First-principles data

We ran r²SCAN on In4AlBi2Sb3 (P1) and found that its crystallographic density D_x is 5.993 g/cm³, its average distance from each atom to its closest neighbor is 2.780 angstrom, its lattice parameter a is 6.557 angstrom, its length of lattice vector b is 8.016 angstrom, its c lattice constant is 8.028 angstrom and its average distance from Sb to its 4 nearest neighbors is 2.807 angstrom.
When the platinum tin oxide PtSnO (P3m1) is calculated with rVV10, the crystallographic density D_x is 10.73 g/cm³, the average distance from each atom to its closest neighbor is 2.356 angstrom, the lattice parameter a is 3.306 angstrom, the c lattice constant is 5.392 angstrom and the average distance from the Pt site to its 3 nearest neighbors is 2.667 angstrom.
We ran r²SCAN on the molybdenum tantalum niobium carbide MoTa3Nb2C3 (P3m1) and found that its crystallographic density D_x is 11.60 g/cm³, its average distance from each atom to its closest neighbor is 2.173 angstrom, its lattice parameter a is 3.111 angstrom, its c lattice constant is 14.69 angstrom and its average distance from the Mo site to its 3 nearest neighbors is 2.135 angstrom.
We ran r²SCAN on Na2TlBiI4Br2 (P1) and found that its crystallographic density D_x is 4.725 g/cm³, its average distance from each atom to its closest neighbor is 3.026 angstrom, its lattice parameter a is 7.811 angstrom, its length of lattice vector b is 7.898 angstrom, its c lattice constant is 8.560 angstrom and its average distance from I to its 4 nearest neighbors is 3.251 angstrom.
When the magnesium titanium gold silicide MgTiAu2Si2 (P-6m2) is calculated with r²SCAN, the crystallographic density D_x is 8.636 g/cm³, the average distance from each atom to its closest neighbor is 2.563 angstrom, the lattice parameter a is 4.111 angstrom, the c lattice constant is 6.860 angstrom and the average distance from the Ti site to its 14 nearest neighbors is 2.957 angstrom.
We ran r²SCAN on Ga2AlBSb4 (R3m) and found that its crystallographic density D_x is 5.241 g/cm³, its average distance from each atom to its closest neighbor is 2.516 angstrom, its lattice parameter a is 4.196 angstrom, its c lattice constant is 41.41 angstrom and its first-shell ⟨d⟩ at the Sb site is 2.572 angstrom.
We ran r²SCAN on BaAu2 intermetallic (P6/mmm) and found that its crystallographic density D_x is 10.38 g/cm³, its average distance from each atom to its closest neighbor is 3.029 angstrom, its lattice parameter a is 4.845 angstrom, its c lattice constant is 4.181 angstrom and its average distance from the Ba site to its 14 nearest neighbors is 3.591 angstrom. In the lab, it shows a = 4.804, c = 4.119 Å (diffraction).
We ran r²SCAN on Ta5Au (C2/m) and found that its crystallographic density D_x is 17.08 g/cm³, its average distance from each atom to its closest neighbor is 2.838 angstrom, its lattice parameter a is 10.26 angstrom, its length of lattice vector b is 3.471 angstrom, its c lattice constant is 6.350 angstrom and its β (conventional cell) is 108.6 degrees.